When InGaN2 [P3m1] is calculated with PET-OMAD-S (machine-learned potential), the c<sub>44</sub> is 55.26 GPa.
When TiAl<sub>2</sub>SrO<sub>6</sub> [P4/mmm] is calculated with MACE-MPA-0 (machine-learned potential), the c<sub>44</sub> is 89.59 GPa.
When RuFeCr<sub>2</sub>N [P4/mmm] is calculated with SevenNet-l3i5 (machine-learned potential), the c<sub>44</sub> is 18.67 GPa.
We ran rigid-ion Morse (force field) on SnMg<sub>2</sub>GeO<sub>6</sub> [R3] and found that its c<sub>44</sub> is 57.77 GPa, its VRH Poisson's ratio is 0.294, its isotropic aggregate V<sub>P</sub> is 7.188 km s⁻¹, its transverse sound velocity v<sub>t</sub> of the polycrystalline aggregate is 3.885 km s⁻¹ and its θ<sub>D</sub>^el is 586.5 K.
We ran DFT (PBE) on fcc Pd and found that its c<sub>44</sub> is 63.72 GPa. When Pd (Fm-3m) is measured, the C44 is 72 GPa (single crystal).
We ran PET-OMat-S+D3(BJ) (machine-learned potential) on SnHgS<sub>3</sub> [R-3] and found that its c<sub>44</sub> is 5.32 GPa and its VRH Poisson's ratio is 0.355.
We ran PET-OMat-S (machine-learned potential) on Ga4AlNP4 [R3m] and found that its c<sub>44</sub> is 43.16 GPa, its VRH Poisson's ratio is 0.266, its Vickers hardness predicted by an empirical model is 7.070 GPa, its isotropic aggregate V<sub>P</sub> is 6.111 km s⁻¹, its transverse sound velocity v<sub>t</sub> of the polycrystalline aggregate is 3.450 km s⁻¹ and its θ<sub>D</sub>^el is 430.2 K.
When AlGaCu<sub>2</sub>Te<sub>4</sub> [I-4] is calculated with PET-OMat-S+D3(BJ) (machine-learned potential), the c<sub>44</sub> is 32.50 GPa, the VRH Poisson's ratio is 0.317, the isotropic aggregate V<sub>P</sub> is 3.931 km s⁻¹, the transverse sound velocity v<sub>t</sub> of the polycrystalline aggregate is 2.034 km s⁻¹ and the θ<sub>D</sub>^el is 226.3 K.
We ran MACE-MPA-0 (machine-learned potential) on WHfCAl [R3m] and found that its c<sub>44</sub> is 61.92 GPa, its VRH Poisson's ratio is 0.318, its isotropic aggregate V<sub>P</sub> is 5.076 km s⁻¹, its transverse sound velocity v<sub>t</sub> of the polycrystalline aggregate is 2.622 km s⁻¹ and its θ<sub>D</sub>^el is 354.2 K.
When InZr<sub>2</sub>Si [P6<sub>3</sub>/mmc] is calculated with MACE-MPA-0 (machine-learned potential), the c<sub>44</sub> is 78.62 GPa, the VRH Poisson's ratio is 0.306, the isotropic aggregate V<sub>P</sub> is 5.040 km s⁻¹, the transverse sound velocity v<sub>t</sub> of the polycrystalline aggregate is 2.663 km s⁻¹ and the θ<sub>D</sub>^el is 314.2 K.
When AlGa<sub>2</sub>P<sub>3</sub> [I-4m2] is calculated with PET-MAD-S 1.6 (machine-learned potential), the c<sub>44</sub> is 62.99 GPa, the VRH Poisson's ratio is 0.245, the Vickers hardness predicted by an empirical model is 7.310 GPa, the isotropic aggregate V<sub>P</sub> is 6.372 km s⁻¹, the transverse sound velocity v<sub>t</sub> of the polycrystalline aggregate is 3.703 km s⁻¹ and the θ<sub>D</sub>^el is 448.2 K.
When NbTa<sub>4</sub>C<sub>5</sub> [P-6m2] (in the Ta<sub>4</sub>NbN<sub>5</sub> lattice) is calculated with PET-MAD-S 1.6 (machine-learned potential), the c<sub>44</sub> is 88.46 GPa, the VRH Poisson's ratio is 0.302, the isotropic aggregate V<sub>P</sub> is 5.814 km s⁻¹, the transverse sound velocity v<sub>t</sub> of the polycrystalline aggregate is 3.098 km s⁻¹ and the θ<sub>D</sub>^el is 466.7 K.
When AlB2-type MgB<sub>2</sub> [P6/mmm] is calculated with PET-OMAD-S (machine-learned potential), the c<sub>44</sub> is 67.89 GPa, the VRH Poisson's ratio is 0.185, the isotropic aggregate V<sub>P</sub> is 10.84 km s⁻¹, the transverse sound velocity v<sub>t</sub> of the polycrystalline aggregate is 6.740 km s⁻¹ and the θ<sub>D</sub>^el is 1045 K. As measured, it has a Poisson's ratio of 0.183 (ceramic, resonant ultrasound spectroscopy) and a Debye temperature of 900 K (calorimetric, specific heat).
We ran GFN1-xTB (tight binding) on B<sub>4</sub>PAs<sub>2</sub>Sb [R3m] and found that its c<sub>44</sub> is 99.89 GPa, its VRH Poisson's ratio is 0.195, its Vickers hardness predicted by an empirical model is 17.30 GPa, its isotropic aggregate V<sub>P</sub> is 7.572 km s⁻¹, its transverse sound velocity v<sub>t</sub> of the polycrystalline aggregate is 4.659 km s⁻¹ and its θ<sub>D</sub>^el is 641.2 K.
When LiScO2 [P41212] is calculated with rigid-ion Morse (force field), the c<sub>44</sub> is 19.89 GPa and the VRH Poisson's ratio is 0.398.
We ran SevenNet-0 (machine-learned potential) on ScTlS<sub>2</sub> [P6<sub>3</sub>/mmc] and found that its c<sub>44</sub> is 11.63 GPa, its VRH Poisson's ratio is 0.320, its isotropic aggregate V<sub>P</sub> is 3.425 km s⁻¹, its transverse sound velocity v<sub>t</sub> of the polycrystalline aggregate is 1.761 km s⁻¹ and its θ<sub>D</sub>^el is 205.1 K.
We ran WC on Cu3Au-type Zn<sub>3</sub>Ti and found that its c<sub>44</sub> is 95.70 GPa, its VRH Poisson's ratio is 0.301, its isotropic aggregate V<sub>P</sub> is 5.262 km s⁻¹, its transverse sound velocity v<sub>t</sub> of the polycrystalline aggregate is 2.809 km s⁻¹ and its θ<sub>D</sub>^el is 385.7 K.
When AlRu<sub>2</sub>Nb [P4/mmm] is calculated with SevenNet-l3i5 (machine-learned potential), the c<sub>44</sub> is 98.22 GPa and the VRH Poisson's ratio is 0.377.
We ran PET-OMat-S (machine-learned potential) on W<sub>2</sub>TaN<sub>3</sub> [P-6m2] and found that its c<sub>44</sub> is 107.3 GPa, its VRH Poisson's ratio is 0.311, its isotropic aggregate V<sub>P</sub> is 5.905 km s⁻¹, its transverse sound velocity v<sub>t</sub> of the polycrystalline aggregate is 3.093 km s⁻¹ and its θ<sub>D</sub>^el is 469.2 K.
When GaSc<sub>4</sub>N<sub>5</sub> [R3m] is calculated with PET-MAD-S 1.6+D3(BJ) (machine-learned potential), the c<sub>44</sub> is 37.83 GPa, the VRH Poisson's ratio is 0.347, the isotropic aggregate V<sub>P</sub> is 7.425 km s⁻¹, the transverse sound velocity v<sub>t</sub> of the polycrystalline aggregate is 3.591 km s⁻¹ and the θ<sub>D</sub>^el is 502.6 K.
We ran DFT-LDA on TlInS2-III [P63/mmc] and found that its c<sub>44</sub> is 28.25 GPa, its VRH Poisson's ratio is 0.300, its isotropic aggregate V<sub>P</sub> is 3.708 km s⁻¹, its transverse sound velocity v<sub>t</sub> of the polycrystalline aggregate is 1.981 km s⁻¹ and its θ<sub>D</sub>^el is 232.5 K.
We ran DFT-LDA on Si<sub>3</sub>As<sub>4</sub> [P-43m] (in the Ge<sub>3</sub>As<sub>4</sub> lattice) and found that its c<sub>44</sub> is 41.31 GPa, its VRH Poisson's ratio is 0.207, its isotropic aggregate V<sub>P</sub> is 4.872 km s⁻¹, its transverse sound velocity v<sub>t</sub> of the polycrystalline aggregate is 2.963 km s⁻¹ and its θ<sub>D</sub>^el is 342.8 K.
We ran PET-OMAD-S (machine-learned potential) on wurtzite ZnSe and found that its c<sub>44</sub> is 24.67 GPa, its VRH Poisson's ratio is 0.303, its isotropic aggregate V<sub>P</sub> is 4.383 km s⁻¹, its transverse sound velocity v<sub>t</sub> of the polycrystalline aggregate is 2.328 km s⁻¹ and its θ<sub>D</sub>^el is 274.9 K. When ZnSe (F-43m) is measured, the Poisson's ratio is 0.29, the longitudinal speed of sound is 4.27 km/s (298 K), the transverse speed of sound is 2.46 km/s and the Debye temperature is 276 K (calorimetric, T→0 limit from published cryogenic heat capacities).
We ran PBE+D3(BJ) on SnSeTe [P3m1] (on the lattice of PtSeTe) and found that its c<sub>44</sub> is 45.78 GPa.